Calculated properties

According to DFT (r2SCAN), AuBr (F-43m) has a volume of 30.0 Å³/atom. Experiment gives AuBr (I41/amd) a volume of 27.85 Å³/atom (diffraction).

At the PBE+D3(BJ) level, VSnS₄ (P2/m) (-3% biaxial strain parallel to (100)) shows a volume of 19.0 Å³/atom.

According to PET-OMAD-S (machine-learned potential), VSi (Pnma) has a volume of 12.8 Å³/atom.

According to DFT (PBEsol), SnNiTe2 (R-3m) has a volume of 23.2 Å³/atom.

At the SevenNet-l3i5 (machine-learned potential) level, Sn₃Al (P6̄m2) (remark: doubtful: it relaxed to a cell whose proportions differ from the given one's by over 8%) shows a volume of 25.2 Å³/atom.

At the MACE-MPA-0 (machine-learned potential) level, AgCu₁₁Al₄ (P4̄m2) (at p = 3 GPa) shows a volume of 12.6 Å³/atom.

According to AM05, gallium phosphide (R3̄m) (-1% biaxial strain parallel to (112̄0)) has a volume of 20.3 Å³/atom. Experimentally, unstrained GaP (F-43m) has a volume of 20.24 Å³/atom (diffraction).

At the DFT (PBE) level, TiTaRuCu (F4̄3m) (-1.6% biaxial strain parallel to (001)) shows a volume of 15.2 Å³/atom.